Task: estimate the PBEsol result for LaTaN2O (Fmmm) (under biaxial strain of +0.75% in the (001) plane).
Answer: calculated smallest direct gap 0.759 eV
In experiments on unstrained LaTaN2O (alloy, Imma), the band gap is 2.0 eV (optical measurement).

Task: estimate the HSE06+D3 result for C14H8N2Se3 (Pca21) (at 8 GPa).
Answer: calculated band gap 1.69 eV

Task: estimate the PET-OMat-S+D3(BJ) (machine-learned potential) result for Ba2UAu2S5 (C2/m).
Answer: volume 24.5 Å³/atom

Q: What does PBEsol give for CsMgBiBr6 (P-31c)?
A: The energy of formation is -1.40 eV/atom.

Q: What does HSE06 give for SrFe2S6 (P-31m)?
A: The density of states within about 0.2 eV of the Fermi level is 0.256 states/eV per atom.

Task: estimate the rev-vdW-DF2 result for YSeCl (Pmmn).
Answer: lowest optical phonon at the zone centre (negative if imaginary) 66.11 cm⁻¹, onset of strong absorption (10 per μm) 2.925 eV, reflectance at 589 nm 20.48 %, refractive index at 589 nm 2.653, extinction coefficient at 589 nm 0.000 and refractive index at 193 nm 2.187

Q: What does r²SCAN give for NbRuCoAl (F-43m)?
A: The volume is 14.0 Å³/atom.

Task: estimate the MACE-MPA-0 (machine-learned potential) result for Ag3Cu (Pmmn).
Answer: shear modulus (Hill average) 26.18 GPa, Young's modulus (Hill average) 71.67 GPa, Poisson's ratio (Hill average) 0.369, longitudinal speed of sound in a polycrystal 3.608 km/s, transverse speed of sound in a polycrystal 1.645 km/s and elastic Debye temperature 216.4 K